{"compound": "CsCaPuBr6", "space_group": "P-31c", "method": "r²SCAN+U", "V/N [Å^3/atom]": 43.5}
{"compound": "barium indium oxide Ba4InO", "space_group": "Cmcm", "method": "r²SCAN+rVV10", "V/N [Å^3/atom]": 36.5}
{"compound": "YP5O14", "space_group": "Pnma", "method": "r²SCAN", "V/N [Å^3/atom]": 12.5, "expt.": "volume 12.38 Å³/atom (296 K, diffraction)"}
{"compound": "Tl3USb2Se6", "space_group": "C2/m", "method": "r²SCAN+rVV10", "V/N [Å^3/atom]": 29.0}
{"compound": "Sn2Se3", "space_group": "Pnma", "method": "r²SCAN+rVV10", "V/N [Å^3/atom]": 27.0}
{"compound": "Ca2Au17", "space_group": "R-3m", "method": "r²SCAN", "V/N [Å^3/atom]": 19.6}
{"compound": "intermetallic Ti2CoAl3", "space_group": "P6_3/mmc", "method": "r²SCAN", "V/N [Å^3/atom]": 14.7}
{"compound": "Y10PdAl3", "space_group": "P63/mmc", "method": "r²SCAN", "V/N [Å^3/atom]": 28.0}
{"compound": "thallium erbium sulfide TlErS2", "space_group": "R-3m", "method": "r²SCAN+rVV10", "V/N [Å^3/atom]": 25.1, "expt.": "volume 25.43 Å³/atom (diffraction)"}
{"compound": "NpO2(IO3)", "space_group": "Pna2_1", "method": "r²SCAN", "V/N [Å^3/atom]": 16.7, "expt.": "volume 16.25 Å³/atom (193 K, diffraction)"}
{"compound": "intermetallic Co2Ni9Ga", "space_group": "P4/mmm", "method": "r²SCAN", "V/N [Å^3/atom]": 10.8}
{"compound": "intermetallic Sr2AgGa3", "space_group": "Fmmm", "method": "r²SCAN", "V/N [Å^3/atom]": 25.7}
{"compound": "barium silver zinc antimonide Ba2Ag3ZnSb4", "space_group": "P-4m2", "method": "r²SCAN+rVV10", "V/N [Å^3/atom]": 26.7}
{"compound": "magnesium palladium platinum phosphide Mg2Pd2Pt4P", "space_group": "I4/mmm", "method": "r²SCAN", "V/N [Å^3/atom]": 16.1}
{"compound": "barium zinc tin oxide BaZn3Sn4O12", "space_group": "Im-3", "method": "r²SCAN", "V/N [Å^3/atom]": 11.8}
{"compound": "intermetallic Ni2AgZn3", "space_group": "P4/mmm", "method": "r²SCAN", "V/N [Å^3/atom]": 12.9}
{"compound": "RbK2CdCl5", "space_group": "Immm", "method": "r²SCAN+rVV10", "V/N [Å^3/atom]": 30.2}
{"compound": "ReOBr4", "space_group": "I4/m", "method": "r²SCAN+rVV10", "V/N [Å^3/atom]": 25.5}
{"compound": "Fr2KGa9", "space_group": "I-4m2", "method": "r²SCAN", "V/N [Å^3/atom]": 25.9}
{"compound": "Mg2TiGeN4", "space_group": "Pmn21", "method": "r²SCAN", "V/N [Å^3/atom]": 12.1}
{"compound": "LiPtTeO6", "space_group": "P-31c", "method": "r²SCAN", "V/N [Å^3/atom]": 11.6}
{"compound": "La6Si2AsI3", "space_group": "C2/m", "method": "r²SCAN+rVV10", "V/N [Å^3/atom]": 32.6}
{"compound": "(NH4)2Si(NH3)S3·2NH3", "space_group": "P-1", "method": "r²SCAN+rVV10", "V/N [Å^3/atom]": 9.9, "expt.": "volume 10.36 Å³/atom (123 K, diffraction)"}
{"compound": "MgCoCl4·8H2O", "space_group": "P-1", "method": "r²SCAN+U+rVV10", "V/N [Å^3/atom]": 10.2, "expt.": "volume 10.84 Å³/atom (diffraction)"}
{"compound": "Ga9As8N", "space_group": "P1", "method": "r²SCAN", "V/N [Å^3/atom]": 21.1}
{"compound": "silver copper fluoride Ag6Cu3F14", "space_group": "P3", "method": "r²SCAN", "V/N [Å^3/atom]": 13.8}
{"compound": "melanothallite (Cu2OCl2)", "method": "r²SCAN+U", "V/N [Å^3/atom]": 17.6, "expt.": "volume 17.32 Å³/atom (293 K, diffraction)"}
{"compound": "intermetallic Pd5Cu5Au2", "space_group": "C2/m", "method": "r²SCAN", "V/N [Å^3/atom]": 14.0}
{"compound": "titanium platinum silicide Ti3Pt4Si4", "space_group": "Immm", "method": "r²SCAN", "V/N [Å^3/atom]": 15.2}
{"compound": "barium cobalt ruthenium oxide Ba2CoRuO6", "space_group": "Cm", "method": "r²SCAN+U", "V/N [Å^3/atom]": 13.3}
{"compound": "Sc4PSe2S", "space_group": "P2/m", "method": "r²SCAN", "V/N [Å^3/atom]": 19.3}
{"compound": "BaZnOTe", "space_group": "P3m1", "method": "r²SCAN+rVV10", "V/N [Å^3/atom]": 25.2}